Formula & Space group & Case & experimental value & Method & Remark & Result \\
\hline
SnSi10C & Pm & - & - & r2SCAN & - & a-axis length 6.607 Å; b-axis lattice constant 3.763 Å; c 9.283 Å \\
Mg$_2$ZnSi & Amm2 & - & - & r2SCAN & - & a-axis length 3.991 Å; b-axis lattice constant 3.951 Å; c 9.506 Å; mass density 3.148 g/cc; avg. NN distance r$_{NN}$ 2.564 Å; smallest interatomic separation 2.413 Å \\
TiSn$_2$O$_6$ & P4$_2$/mnm & - & - & r2SCAN & - & a-axis length 4.704 Å; c 9.383 Å \\
Pt4Ni5 & - & (100) film, about 8 Å thick ({110} on the underlying cubic axes) & - & PBEsol & - & a-axis length 3.718 Å; b-axis lattice constant 7.808 Å; avg. NN distance r$_{NN}$ 2.457 Å; thickness between the outermost atoms 6.508 Å \\
Sr$_2$PtPd$_3$ & R$\bar{3}$m & Ni-for-Pt substitution, 1 out of 4 & - & r2SCAN & - & a-axis length 5.559 Å; c 13.40 Å; average nearest-neighbor distance at the 6-coordinate dopant site 2.678 Å; atomic volume change ΔΩ/Ω$_0$ -0.934 % \\
GeBiGaTe4 & C2/m & - & - & r2SCAN+rVV10 & - & a-axis length 27.57 Å; b-axis lattice constant 4.190 Å; c 7.290 Å; mass density 6.828 g/cc; avg. NN distance r$_{NN}$ 2.864 Å; interaxial angle β in the conventional cell 95.54 degrees \\
Au3In4Sb2 & P3m1 & - & - & r2SCAN & - & a-axis length 4.669 Å; c 11.77 Å \\
strontium copper tungstate & I4/m & - & a = 5.429, c = 8.416 Å (300 K, neutron powder diffraction) & r2SCAN & - & a-axis length 5.391 Å; c 8.544 Å; mass density 6.937 g/cc; avg. NN distance r$_{NN}$ 2.066 Å; smallest interatomic separation 1.916 Å \\
wolframite nickel tungsten oxide & - & Ga-for-W substitution, 1 out of 4 & - & r2SCAN & not the ground state & a-axis length 4.472 Å; b-axis lattice constant 5.544 Å; c 4.890 Å; average nearest-neighbor distance at the 6-coordinate dopant site 2.032 Å; atomic volume change ΔΩ/Ω$_0$ -4.704 % \\
HfZr$_4$MoN$_6$ & P3m1 & - & - & r2SCAN & - & a-axis length 3.124 Å; c 16.48 Å \\
AuAgIn4 & P4/mmm & Li substituting for Ag, 1 in 4 & - & r2SCAN & - & a-axis length 4.637 Å; c 6.620 Å; average nearest-neighbor distance at the 8-coordinate dopant site 2.806 Å; atomic volume change ΔΩ/Ω$_0$ -0.580 % \\
In2Ga3AlAs6 & Pmm2 & - & - & r2SCAN & - & a-axis length 4.106 Å; b-axis lattice constant 12.33 Å; c 5.825 Å \\
CoAl$_3$ & P$\bar{3}$m1 & - & - & r2SCAN & - & a-axis length 2.790 Å; c 8.285 Å; mass density 4.158 g/cc; avg. NN distance r$_{NN}$ 2.531 Å; smallest interatomic separation 2.444 Å \\
FeNiSnO4 & Imma & - & - & r2SCAN & - & a-axis length 5.973 Å; b-axis lattice constant 6.266 Å; c 8.597 Å \\
AgCu2AsS4 & I-42m & - & - & r2SCAN & - & a-axis length 5.530 Å; c 10.17 Å \\
CdSn$_3$Te$_4$ & P4/mmm & - & - & r2SCAN & - & a-axis length 4.450 Å; c 12.59 Å; mass density 6.519 g/cc; avg. NN distance r$_{NN}$ 3.107 Å; smallest interatomic separation 3.085 Å \\
FeAl & Pm-3m & Pt substituting for Fe, 12.5% Pt & - & r2SCAN & doubtful: the cells may be in different spin or electronic states, so their differences needn't come from the stated change & a-axis length 2.937 Å; average nearest-neighbor distance at the 8-coordinate dopant site 2.610 Å; atomic volume change ΔΩ/Ω$_0$ 9.470 % \\
Zr4GaPN2 & P-6m2 & - & - & r2SCAN & - & a-axis length 3.344 Å; c 12.96 Å \\
Ti$_3$WRu$_4$ & R$\bar{3}$m & - & - & r2SCAN & - & a-axis length 4.345 Å; c 21.31 Å \\
Ca$_3$YAl$_8$ & P3m1 & Si-for-Al substitution (site 3 of 4), 1 out of 24 & - & r2SCAN & - & a-axis length 5.623 Å; c 9.072 Å; average nearest-neighbor distance at the 12-coordinate dopant site 3.027 Å; atomic volume change ΔΩ/Ω$_0$ -0.720 % \\
Mg$_3$NbIr$_4$ & P4/mmm & Sn-for-Mg substitution (site 3 of 3), 1 out of 12 & - & r2SCAN & - & a-axis length 4.401 Å; c 6.263 Å; average nearest-neighbor distance at the 8-coordinate dopant site 2.728 Å; atomic volume change ΔΩ/Ω$_0$ 0.964 % \\
HfZrPtSe$_6$ & P3m1 & - & - & r2SCAN+rVV10 & - & a-axis length 3.745 Å; c 17.86 Å \\
Sc5Ge3 & Fmmm & - & - & r2SCAN & - & a-axis length 10.22 Å; b-axis lattice constant 10.22 Å; c 12.39 Å \\
Si$_3$GeSn$_2$ & P3m1 & - & - & r2SCAN & - & a-axis length 4.104 Å; c 20.63 Å \\
Hg3ZnSe2Te2 & R3m & - & - & r2SCAN & - & a-axis length 4.418 Å; c 43.66 Å \\
CdHg2Se3 & Cc & - & - & r2SCAN & - & a-axis length 7.552 Å; b-axis lattice constant 13.08 Å; c 7.558 Å; interaxial angle β in the conventional cell 109.5 degrees \\
orthorhombic strontium hafnium oxide & Pnma & vanadium-for-Sr substitution, 1 out of 8 & - & HSE06 & - & a-axis length 5.801 Å; b-axis lattice constant 8.148 Å; c 5.733 Å; atomic volume change ΔΩ/Ω$_0$ -0.737 % \\
Nb$_2$WTiC$_4$ & R3m & - & - & r2SCAN & - & a-axis length 3.118 Å; c 30.60 Å \\
Ag8In3 & C2/m & - & - & r2SCAN & - & a-axis length 9.398 Å; b-axis lattice constant 4.122 Å; c 10.91 Å; mass density 9.850 g/cc; avg. NN distance r$_{NN}$ 2.930 Å; interaxial angle β in the conventional cell 105.7 degrees \\
LaNi$_2$O$_4$ & C2/c & - & - & r2SCAN & - & a-axis length 8.189 Å; b-axis lattice constant 9.688 Å; c 5.793 Å \\
Sn$_6$AsTe$_3$S$_2$ & C2/m & Bi-for-Sn substitution (site 1 of 2), 1 out of 18 & - & PBEsol & - & a-axis length 7.357 Å; b-axis lattice constant 12.73 Å; c 7.387 Å; average nearest-neighbor distance at the 6-coordinate dopant site 3.023 Å; atomic volume change ΔΩ/Ω$_0$ 0.781 % \\
ZnIn$_2$TiO$_6$ & R3 & - & - & HSE06 & - & a-axis length 5.306 Å; c 14.24 Å \\